O6Pb2SnTi [P4/mmm]
functional: DFT-PBE
remark: doubtful
electron effective mass: 0.72 electron masses

HgS3Zn2 [P3m1], -1% biaxial strain in the (0001) plane
functional: DFT-r2SCAN
lattice constant a: 3.869 Å
lattice constant c: 19.72 Å
density: 5.553 g/cm³
mean distance to the nearest neighbour: 2.370 Å
shortest distance from S to its first shell of neighbours: 2.313 Å
longest distance from S to its first shell of neighbours: 2.528 Å

4H-CSi, +3% biaxial strain in the (0001) plane
functional: HSE06@PBE
calculated smallest direct gap: 4.236 eV
observed: unstrained CSi (3C, F-43m): smallest direct gap = 6.0 eV (298 K)

CdHgZnS3 [P3m1]
functional: DFT-PBE
lattice constant a: 4.088 Å
lattice constant c: 10.09 Å
density: 5.395 g/cm³
mean distance to the nearest neighbour: 2.465 Å
shortest distance from Zn to its first shell of neighbours: 2.345 Å
longest distance from Zn to its first shell of neighbours: 2.456 Å

BGeLiO4 [I-4], +2.4% biaxial strain in the (001) plane
functional: DFT-PBEsol
lowest optical phonon at the zone centre (negative if imaginary): 228.1 cm⁻¹

BP [P-6m2]
functional: HSE03
calculated smallest direct gap: 1.115 eV
observed: BP (F-43m): smallest direct gap = 4.25 eV (film, photo- and electroreflectance)

CdHg3Se2Te2 [Pm], -1.2% biaxial strain in the (001) plane
functional: DFT-PBEsol
lattice constant a: 7.646 Å
lattice constant b: 4.423 Å
lattice constant c: 7.803 Å
density: 7.504 g/cm³
mean distance to the nearest neighbour: 2.685 Å
shortest distance from Te to its first shell of neighbours: 2.767 Å

GaInO4Zn [R3m], +2.4% uniaxial strain along [11-20]
functional: PET-MAD-S 1.6+D3(BJ) (machine-learned potential)
energy relative to the unstrained cell: 3.154 meV/atom
uniaxial stress, positive in tension: 3.652 GPa

BaPbSn2O6 [Amm2]
functional: optB88-vdW
lowest optical phonon at the zone centre (negative if imaginary): -62.81 cm⁻¹

AsB4Sb3 [Cm], at 0.5 GPa
functional: DFT-r2SCAN
calculated band gap: 0.83 eV

cubic O2Zr
functional: TPSS
calculated smallest direct gap: 3.850 eV
observed: O2Zr (monoclinic, P21/c): smallest direct gap = 5.3 eV (electron energy loss spectroscopy)

AsIn4Sb3 [P-4m2], at 2 GPa
functional: DFT-PBE
change in volume: -4.470 %

Li3Hf2Ir3B [R3m]
functional: TPSS
calculated band gap: 0.00 eV

wurtzite CdS, +3% biaxial strain in the (0001) plane, other dimensions held
functional: DFT-PBE
lowest optical phonon at the zone centre (negative if imaginary): 46.18 cm⁻¹

CdCl5Cs3 [I4/mcm]
functional: RPBE
electron effective mass: 0.59 electron masses

orthorhombic tridymite (O2Si) [C222_1], +1% uniaxial strain along [010]
functional: DFT-PBE
remark: doubtful
hole mass (harmonic mean over directions): 2.671 m_e